First-principles data

When KGe3As3 [No. 55] is calculated with HSE06, the computed smallest direct gap is 1.77 eV. Measurements on As2Te3 (amorphous) find an optical gap of 0.82 eV (298 K, Tauc gap). We ran QSGW on beta-As2Te3 [R-3m] and found that its computed band gap is 0.32 eV. We ran PBEsol on the Y-Al compound Y3Al4 [No. 71] and found that its mean atomic volume is 22.3 Å³ per atom. We ran HSE06 on TlBO3 [R-3c] and found that its static k value is 13.2. We ran r²SCAN on the tantalum carbide Ta3C [No. 166] and found that its ΔHf is -0.43 eV per atom. When Ba3Se2O9 [No. 194] is calculated with r²SCAN, the magnetic moment is 0.00 μ_B/atom. We ran the study of adsorption in HSE06+D4 (starting from r2SCAN's structures) on the (101) surface of Bi4Ta2O11 [P-1] and found that its E_ads of CO (HSE06+D4) is -0.27 eV. When the dysprosium tantalum germanide Dy2Ta3Ge4 [No. 14] is calculated with r²SCAN (remark: 4f moments left out), the magnetic moment is 0.00 μ_B/atom. We ran r²SCAN on the barium strontium praseodymium oxide Ba24Sr7PrO32 [No. 160] and found that its mean atomic volume is 20.4 Å³ per atom. When the barium iridium oxide Ba3Ir2O9 [No. 167] is calculated with r²SCAN, the density is 7.65 g/cm³, the decomposition energy ΔEd (compound minus competing phases) is -27 meV per atom and the cohesive energy per atom is 5.19 eV per atom. When the rubidium tantalum selenide Rb3TaSe4 [No. 62] is calculated with r2SCAN+rVV10, the density is 4.49 g/cm³, the decomposition energy ΔEd (compound minus competing phases) is -171 meV per atom and the cohesive energy per atom is 4.06 eV per atom. When the (301) surface plane of Fe-Ni-Pt compound FeNi4Pt4 [No. 139] is calculated with r²SCAN, the surface energy σ is 1.92 J m⁻². We ran r2SCAN+rVV10 on PbFeO4B [No. 62] and found that its compression modulus is 76 GPa. Experiment gives Sr2Ta2O7 (Cmc21) a volume of 13.84 Å³/atom (diffraction). When strontium pyrotantalate [No. 36] is calculated with r2SCAN+rVV10, the mean atomic volume is 13.8 Å³ per atom. We ran rev-vdW-DF2 on beryllium arsenide [No. 206] (NM calculation) and found that its density is 3.96 g/cm³. We ran r²SCAN on the (010) surface of Hf3AsN [Cmcm] and found that its surface energy σ is 1.97 J m⁻². When FeBi31O32Se16 [No. 99] is calculated with r²SCAN (remark: the magnetic order is undecided), the maximum local moment m_max is 3.71 μB, the μ0M is 0.04 T and the magnetic energy difference ΔE = E_other − EFM (lowest-energy other order) is 0.0 meV per magnetic atom. When the (0001) surface plane of Yb-Cu-Al compound YbCuAl2 [No. 166] is calculated with r²SCAN (remark: on the YbCu2 side of (0001), next to Cu and Yb), the adsorption energy ΔE_ads of CH4 dissociated into neighboring fragments, calculated with r2SCAN is -0.12 eV. When the (114) surface of Nb12InSn3 [Pmmm] is calculated with PBEsol, the vacuum work function is 4.05 eV. We ran r2SCAN+rVV10 on SiSeS [P21/c] and found that its static dielectric constant for point-charge screening is 5.9. We ran the study of doping limits (r2SCAN+rVV10, against HSE06's band edges) on HgK2GeS4 [No. 121] and found that its n-type doping limit (E_CBM − EF) is 1.27 eV. When a neutral Mn monovacancy in Zr-Mn-Fe compound Zr2MnFe3 [No. 194] (Mn-rich growth conditions) is calculated with r²SCAN, the formation energy is 2.54 eV. We ran r²SCAN on Zr2FeNiSb2 [R3m] and found that its compression modulus is 139 GPa. When Rh5Al2Si [Pbam] is calculated with r²SCAN, the average energy of a set of vacancies is 1.83 eV. We ran HSE06 on K2Si2O5 [C2/c] and found that its computed band gap is 5.90 eV. We ran PBEsol on the Ta-Nb compound TaNb8 [No. 139] and found that its ΔHf is 0.00 eV per atom. We ran r2SCAN+rVV10 on the (310) surface plane of cerium rhodium boride CeRh3B [No. 221] and found that its surface energy σ is 2.31 J m⁻². When CNGS (CNGS) is calculated with r2SCAN+rVV10, the ΔHf is -2.92 eV per atom. In the lab, Na4SiO4 (P-1) shows a volume of 12.71 Å³/atom (diffraction). When sodium orthosilicate [No. 2] is calculated with r²SCAN, the mean atomic volume is 12.6 Å³ per atom. We ran r²SCAN on the Fe-Co compound Fe13Co3 [No. 123] and found that its density is 8.16 g/cm³, its decomposition energy ΔEd (compound minus competing phases) is 6 meV per atom, its cohesive energy per atom is 4.77 eV per atom and its N(EF) is 0.45 per eV per atom. When the magnesium iron cobalt germanide Mg16FeCo15Ge16 [No. 121] is calculated with r²SCAN, the density is 5.65 g/cm³, the decomposition energy ΔEd (compound minus competing phases) is 19 meV per atom, the cohesive energy per atom is 3.64 eV per atom and the N(EF) is 0.42 per eV per atom. When the (131) surface of MgPt4Ag [Cmmm] is calculated with r²SCAN, the adsorption energy E_ads of H at the r2SCAN level is -0.63 eV, the ΔE_ads(CH3) at the r²SCAN level is 0.49 eV and the r2SCAN adsorption energy of H relative to that of CH3 is -1.12 eV.